DFT results

When orthorhombic CaZrO3 (uniaxial [010] strain of +1.6%, laterally clamped) is calculated with CAM-B3LYP, the theoretical smallest direct gap is 8.862 eV and the median energy of the optical transitions is 13.52 eV.

When chloranil (C6Cl4O2) ((001)-plane biaxial strain: +1.5%) is calculated with HSE06+D3, the theoretical smallest direct gap is 2.644 eV.

We ran DFT (PBEsol) on CsHgGaF6 (P312) and found that its theoretical smallest direct gap is 3.116 eV.

We ran HSE06 hybrid DFT on Sr3CaHg4O8 (Pm) and found that its theoretical smallest direct gap is 1.572 eV.

When PbSnTeSe (Pmm2, #25) is calculated with SCAN (remark: doubtful: the gap is so narrow that the bands may be crossed or inverted), the theoretical smallest direct gap is 0.097 eV.

When C34H20F4O2 (P-1, #2) (P = 3 GPa) is calculated with HSE06+D3(BJ), the theoretical smallest direct gap is 1.568 eV.

When beta-InSe (P63/mmc, #194) (+2.4% [1-100]/[11-20] shear strain) is calculated with GW (G0W0 from PBE), the theoretical smallest direct gap is 1.214 eV. In experiments on unstrained InSe (P63/mmc), the band gap is 1.34 eV (single crystal, 17 K, optical absorption edge).

We ran HSEsol on SrLaAgSe3 (C2/m, #12) ((010)-plane biaxial strain: -0.75%) and found that its theoretical smallest direct gap is 1.695 eV.

We ran DFT-LDA on Pb2MgZnSe4 (Pm) and found that its theoretical smallest direct gap is 1.694 eV.

We ran HSE06 hybrid DFT on CaSrZr2O6 (I-42m) (at 4 GPa) and found that its theoretical smallest direct gap is 5.437 eV.

We ran DFT-LDA on NaAuC2 (P4/mmm, #123) ((001)-plane biaxial strain: +1%) and found that its theoretical smallest direct gap is 1.447 eV.

When MgCdZnSe3 (P63mc, #186) (P = 6 GPa) is calculated with GW (G0W0 from HSE06), the theoretical smallest direct gap is 2.869 eV and the median energy of the optical transitions is 7.488 eV.

We ran HSE06 hybrid DFT on Al5AgSeS7 (R3m, #160) and found that its theoretical smallest direct gap is 2.415 eV.

We ran Hartree-Fock on BaLa2PdO5 (P4/mbm, #127) and found that its theoretical smallest direct gap is 12.52 eV.

When Tl6WO12 (R-3, #148) (+2.25% [11-20]/[0001] shear strain) is calculated with HSE06 hybrid DFT, the theoretical smallest direct gap is 1.374 eV and the median energy of the optical transitions is 5.788 eV.

We ran DD-PBE0 on NaHS (P21/m, #11) and found that its theoretical smallest direct gap is 5.590 eV.

We ran GLLB-SC on YAuO2 (P63/mmc, #194) and found that its theoretical smallest direct gap is 4.778 eV.

We ran HSE06+D3(BJ) on C8H6N2O2Se4 (P-1, #2) ((100)-plane biaxial strain: +0.8%) and found that its theoretical smallest direct gap is 1.379 eV and its hole mass (harmonic mean over directions) is 0.537 m_e.

When Cs2SiF6 (Fm-3m, #225) ((111)-plane biaxial strain: -1%) is calculated with GLLB-SC, the theoretical smallest direct gap is 13.38 eV.

When Sc3In2Al2N7 (R3m, #160) is calculated with HSE06 hybrid DFT, the theoretical smallest direct gap is 2.587 eV.

When SbGaO3 (Pm-3m, #221) is calculated with mBEEF, the theoretical smallest direct gap is 1.395 eV.

We ran HSE06 hybrid DFT on Cu2CdO4 (I41/a, #88) (+3% biaxial strain in (001), no Poisson relaxation) and found that its theoretical smallest direct gap is 1.690 eV, its energy relative to the unstrained cell is 14.06 meV/atom and its mean in-plane stress, positive in tension is 6.917 GPa.

We ran evGW0@r2SCAN on La2TaNbO8 (C2, #5) and found that its theoretical smallest direct gap is 6.125 eV.

When Sn2SeTe (Pmn21, #31) (uniaxial [100] strain of +2.4%, laterally clamped) is calculated with evGW@r2SCAN, the theoretical smallest direct gap is 1.140 eV.

When In2Al5As4P3 (R3m, #160) is calculated with PBE0-1/3, the theoretical smallest direct gap is 3.039 eV.

When CdCN2 (R-3m, #166) ((0001)-plane biaxial strain: -0.8%) is calculated with DFT-LDA, the theoretical smallest direct gap is 2.289 eV.

We ran GW (G0W0 from HSE06) on Ag2ZnF4 (I4/mmm, #139) and found that its theoretical smallest direct gap is 5.055 eV.

We ran DFT-LDA on GaSeCl (Pmmn) and found that its theoretical smallest direct gap is 0.548 eV.

When YLuTi2O7 (C2, #5) is calculated with DFT (PBEsol), the theoretical smallest direct gap is 3.827 eV.

When Ag3SO4F (P-43m) (-3.6% biaxial strain in the (001) plane, other dimensions held) is calculated with DFT-LDA, the theoretical smallest direct gap is 1.739 eV.

When CdTiO3 (Pnma, #62) is calculated with r2SCAN meta-GGA, the theoretical smallest direct gap is 2.616 eV. In experiments on it, the band gap is 2.8 eV (powder, diffuse reflectance).

When SnTaO3 (C2, #5) ((100)-plane biaxial strain: -0.8%) is calculated with r2SCANh (remark: doubtful), the theoretical smallest direct gap is 0.525 eV.